Computed values

- Ge5Si4Sn (Cm): DFT (PBEsol) density of states N(E) averaged over approximately EF ± 0.4 eV 0.074 states/eV per atom
- YScAlN3 (P1), neutral N vacancy (next to 3 Al, 2 Sc and 1 Y), 24-atom cell, from the pure elements: DFT (PBEsol) (remark: doubtful: it relaxed to a cell whose proportions differ from the given one's by over 8%) formation energy E_f 3.22 eV
- AlIn3NP3 (Amm2), neutral indium vacancy defect (Vac_In) (next to 1 N), calculated in a cell of 32 atoms: DFT (PBE) maximum displacement of a host atom from its unrelaxed position 0.756 angstrom
- rutile CrO2: DFT (PBE) unit-cell edge length a 4.448 angstrom, c lattice constant 2.925 angstrom [lab value: a = 4.41 Å]
- Co-Re compound Co3Re (Imm2): DFT (PBE) computed band-gap energy 0.00 eV
- vacancy-ordered double perovskite Cl6Cs2Hf(111) surface, t_film = 17.8 Å: HSE06@PBE electron affinity 1.97 eV
- MgWO4 (I41/amd): DFT (PBEsol) unit-cell edge length a 6.736 angstrom, c lattice constant 6.710 angstrom, density 5.937 g cm⁻³, mean NN distance 1.828 angstrom, separation of the closest pair of atoms 1.788 angstrom [lab value: MgWO4 (P2/c): density = 6.89 g/cm³]
- LaYNb2O8 (lanthanum yttrium niobium oxide) (C2), neutral yttrium-on-niobium antisite (Y_Nb) (site 1 of 2), 24-site supercell, all Δμ = 0 relative to the elemental phases: SevenNet-0 (machine-learned potential) formation energy E_f 2.82 eV
- AgCu3O2 (silver copper oxide) (R-3m): PBEsol+U+D3 incompressibility 99 GPa
- Ge2Sb2Se5 (P-3m1): r2SCAN+rVV10 electron effective mass 0.16 m0
- ilmenite CdO3Ti: MACE-MPA-0 (machine-learned potential) volume per atom 12.2 Å^3/atom [lab value: volume = 11.85 Å³/atom (diffraction)]
- Sn3MgO4 (tin magnesium oxide) (Amm2), two-dimensional (2D) nanosheet, 1 monolayer: PET-OMat-S+D3(BJ) (machine-learned potential) cleaving energy 0.42 J m-2
- Hf3S4Se2, neutral selenium-on-sulfur antisite (Se_S) (site 2 of 4) in a sheet, 27-site supercell, all Δμ = 0 relative to the elemental phases: DFT (PBEsol) (remark: doubtful: it includes the strain energy of another functional's geometry) formation energy E_f 0.50 eV
- CdHgSe2 (cadmium mercury selenide) (P3m1), (11-20)-oriented surface, t_film = 8.8 Å: hybrid DFT (HSE06) computed min. direct gap 1.824 eV
- Al2As4Ga2InP (Cm): PET-OMAD-S (machine-learned potential) incompressibility 65 GPa
- alpha-quartz SiO2 (P3221), N substituting for O, 1 in 18: HSE06@PBE computed max. energy gap near EF 3.757 eV, computed ε(lowest unoccupied) − ε(highest occupied) 2.889 eV, net spin magnetisation per cell 1 μB, highest spin moment of any atom 0.284 μB [lab value: undoped SiO2 (quartz, P3121): band gap = 9.0 eV (approximate)]
- α-O3W (P4/nmm), neutral oxygen vacancy defect (Vac_O) (next to 2 W), calculated in a cell of 32 atoms: DFT (PBEsol) average outward displacement of the defect's nearest neighbors 0.161 angstrom, maximum displacement of a host atom from its unrelaxed position 0.173 angstrom
- h-MgO(10-10) surface (P6_3/mmc), t_film = 18.1 Å: PET-OMAD-S (machine-learned potential) surface energy σ 1.16 J m-2 [lab value: MgO (Fm-3m): mean surface energy = 1 J/m² (298 K, in vacuum)]
- As2In3Sb (Pm), neutral arsenic vacancy defect (Vac_As) (site 4 of 4), calculated in a cell of 24 atoms: DFT (PBE) average outward displacement of the defect's nearest neighbors -0.169 angstrom, maximum displacement of a host atom from its unrelaxed position 0.710 angstrom
- Ta-Co-Al compound TaCo2Al (P4/mmm): DFT (PBEsol) formation energy from the elements -0.41 eV/atom
- BrIPb (P3m1), two-dimensional (2D) nanosheet, 1 monolayer: DFT-LDA (remark: doubtful) electron affinity 4.29 eV
- InGaAl2O6 (indium gallium aluminum oxide) (Cm): SevenNet-0 (machine-learned potential) volume per atom 11.2 Å^3/atom
- Ta3N5 (tantalum nitride), (001) slab, around 10 angstroms thick, outermost tantalum swapped out for niobium: DFT (PBEsol) E_vac − E_VBM 4.64 eV
- HfSeSi(100) surface (P4/nmm), t_film = 7.2 Å: DFT (r2SCAN) electron affinity 4.60 eV